When a neutral cadmium interstitial (Cd_i) in CdO [#216] (supercell size: 32 atoms) is calculated with DFT-PBEsol, the computed gap between the highest occupied and lowest unoccupied levels is 0.000 eV. We ran DFT (LDA) on a two-dimensional (2D) nanosheet of ordered Sn0.5Ge0.5O (remark: doubtful: it relaxed to a cell whose proportions differ from the given one's by over 8%) and found that its electron effective mass is 0.57 mₑ. When silver at the lithium position (Ag_Li) (13-fold site) in Li2Si [#166] (doped with 6.25% silver) is calculated with DFT (r2SCAN), the lattice parameter a is 4.349 Å, the unit-cell edge length c is 18.48 Å, the mean dopant–neighbour distance over the 13 closest atoms is 2.975 Å and the ΔV/V (per-atom volumes) is 0.881 %. When RhMo [#187] is calculated with DFT-PBEsol, the average DOS within approximately ±0.2 eV of the Fermi level is 0.929 states/eV per atom and the ⟨vF⟩ is 4.926 10⁵ m/s. We ran PET-OMAD-S (machine-learned potential) on ordered Si0.25Ge0.75 [#115] and found that its incompressibility is 70 GPa. We ran DFT-PBEsol on ordered InAs0.8Sb0.2 [#119] and found that its lattice parameter a is 4.377 Å, its unit-cell edge length c is 30.77 Å, its calculated density is 5.608 g cm⁻³, its average nearest-neighbor distance is 2.663 Å and its minimum distance between any two atoms is 2.649 Å. When NiCo3 [#123] is calculated with DFT-PBEsol, the C12 is 87.82 GPa, the C13 is 195.0 GPa, the C33 is 326.9 GPa, the C44 is 165.9 GPa, the largest single-site spin moment (m_max) is 1.633 μ_B and the VRH Poisson's ratio is 0.297. Measurements on undoped GeSe (Pnma) find a band gap of 1.2 eV (optical). We ran SCAN on Al substituting for Ge in alpha-GeSe [Pnma] (6.25% Al) and found that its computed largest gap near EF is 0.435 eV and its computed gap between the highest occupied and lowest unoccupied levels is 0.000 eV. We ran PBE+D3(BJ) on a two-dimensional (2D) nanosheet of ZrHf2Se6 [#12] (layer number N = 1) and found that its electron affinity is 5.0 eV. When gallium at the silicon position (Ga_Si) (next to 2 Nb, 6 Si and 4 Ta) in ordered Nb0.5Ta0.5Si [#25] (doped with 12.5% gallium) is calculated with rev-vdW-DF2, the average DOS within approximately ±0.4 eV of the Fermi level is 0.446 states/eV per atom. When the (111) facet of Ag3Ta [#221] (9.6 Å thick film) is calculated with DFT-PBE, the electron work function is 4.4 eV. As measured, bulk AlSrSi (phase not stated) has a band gap of 0 eV (a metal, no gap). We ran DFT (r2SCAN) on the (11-20) facet of AlSrSi [#187] (8.5 Å thick film) and found that its computed Eg is 0.0 eV. When the (100) surface of TiMoC [I-4m2] (8.5 Å film) is calculated with SevenNet-0 (machine-learned potential), the γ_surf is 2.0 J m⁻². When a neutral missing oxygen atom (v_O) (next to 3 Mg and 1 Zn) in ordered Mg0.5Zn0.5O [#31] (+2% biaxial strain in the (001) plane (hexagonal {0001}), 32-atom supercell, referenced to the pure elements) is calculated with DFT-PBEsol, the E_form is 5.4 eV. In experiments on bulk ScLaO3 (Pnma), the band gap is 6.0 eV (onset of optical conductivity). We ran r²SCAN+D3(BJ)-ATM on the (001) facet of perovskite ScLaO3 (11.3 Å thick film) and found that its computed lowest direct bandgap is 4.139 eV. We ran DFT (r2SCAN) on AlGa2InAs3N [#8] and found that its calculated density is 5.227 g cm⁻³, its average nearest-neighbor distance is 2.213 Å, its lattice parameter a is 14.18 Å, its lattice parameter b is 3.911 Å, its unit-cell edge length c is 6.709 Å and its interaxial angle β in the conventional cell is 117.3 degrees. When a two-dimensional (2D) nanosheet of Mo2WS6 [#8] (2 layers thick) is calculated with DFT (LDA) (remark: doubtful), the electron effective mass is 0.44 mₑ. We ran PBE+D3(BJ) on BiCdO2Br [#11] and found that its ⟨dNN⟩ for Br is 2.680 Å. When a two-dimensional (2D) nanosheet of CrTiTe4 [#12] (layer number N = 1) is calculated with DFT (LDA), the net magnetization is 0.4 μB/atom. When ZnMgSi2N4 [#4] is calculated with DFT (r2SCAN) (remark: doubtful: it includes the strain energy of another functional's geometry), the formation energy is -1.2 eV atom⁻¹. When the (11-20) facet of Al2Co [#164] (5.5 Å thick film) is calculated with DFT-PBEsol, the electron work function is 4.3 eV. We ran DFT-PBEsol on a neutral phosphorus-on-boron antisite (P_B) in InBP2 [#160] (supercell size: 28 atoms) and found that its average DOS within approximately ±0.4 eV of the Fermi level is 0.155 states/eV per atom. When the (100) surface of SrCl2 [Pnnm] (16.5 Å film) is calculated with DFT-PBEsol, the electron affinity is 2.5 eV. When the (11-20) facet of WC-type MoP (9.7 Å thick film) is calculated with DFT-PBE, the γ_surf is 2.4 J m⁻². We ran hybrid DFT (HSE06) on the (11-20) facet of HgZnSSe [#156] (6.2 Å thick film) and found that its computed Eg is 2.5 eV. When cesium at the barium position (Cs_Ba) in frankdicksonite (BaF2) (doped with 25% cesium) is calculated with PBEsol+D3, the total spin moment per cell is 1 μ_B and the largest single-site spin moment (m_max) is 0.113 μ_B. When a two-dimensional (2D) nanosheet of MoSTe [#164] (layer number N = 1) is calculated with DFT (LDA), the cleavage energy is 0.2 J m⁻². We ran DFT (r2SCAN) on ZnSiO3 [#12] and found that its computed Eg is 3.5 eV. We ran HSEsol on a neutral Hf vacancy (site 2 of 2) in Hf3ZrSe8 [C2/m] (24-atom cell) (remark: doubtful) and found that its total spin moment per cell is 0.500 μ_B and its largest single-site spin moment (m_max) is 0.089 μ_B. When a neutral Cd interstitial in Cd7S5Se2 [R3m] (42-atom cell, from the pure elements) is calculated with DFT-PBEsol (remark: doubtful: it includes the strain energy of another functional's geometry), the E_form is 1.7 eV. When ordered Si0.5Ge0.5O2 [#30] is calculated with PBEsol+D3(BJ) (remark: doubtful: it includes the strain energy of another functional's geometry), the ΔH_mix relative to GeO2 (Pbcn) and SiO2 (Pbcn) is 20.39 meV per atom. We ran DFT (LDA) on tantalum at the molybdenum position (Ta_Mo) (next to 2 S, 1 Se and 3 Te) in a sheet of Mo4SeS3Te4 (1/16 substitution) (remark: doubtful: the moment doesn't fit the electron count, so bands are partly filled on this k-mesh) and found that its total spin moment per cell is 0.876 μ_B and its largest single-site spin moment (m_max) is 0.091 μ_B.